Formula  Space group  System  experiment  Functional  Remark  Volume [Å^3/atom]
Se2S  #4  P = 2 GPa  -  HSE06+D3  -  24.9
C34H54Se2  #2  -  -  HSE06+D3  -  8.4
Co5AuAgIn5  Cm  -  -  SevenNet-l3i5 (machine-learned potential)  -  18.6
Ca2Nb2SnGe  Cmcm  +0.5% uniaxial strain along [010]  -  PBEsol  -  22.8
yttrium tungsten sulfide Y6WS12  #148  -  -  PBEsol  -  22.3
LiCsGeF6  #149  -  -  PBEsol+D3  -  16.1
intermetallic LuPt2Al  #225  -  -  r2SCAN+SOC  -  17.1
FeIr3  P63/mmc  -  -  r2SCAN  not the ground state; doubtful  13.8
dry ice (carbon dioxide)  -  P = 4 GPa  CO2 (Pa-3) at ambient pressure: volume = 14.82 Å³/atom (150 K, diffraction)  LDA  -  10.7
intermetallic Hf3VRh4  #139  -  -  PET-OMat-S (machine-learned potential)  -  16.6
barium calcium lanthanum nitride Ba3CaLa2N4  #6  P = 4.5 GPa  -  r2SCAN  -  23.3
niobium cobalt selenide NbCoSe2  #115  -  -  rVV10  -  21.6
Cu2RuO2F4  #12  -  -  LDA+U  -  12.4
rock-salt TiC  Fm-3m  -  volume = 10.13 Å³/atom (diffraction)  MS-B86bl  -  10.2
HfTi3N2  P4mm  +1.5% uniaxial strain along [001]  -  PET-MAD-S 1.6 (machine-learned potential)  -  13.0
AuPSe2  #6  -  -  r2SCAN+D3(BJ)  -  24.5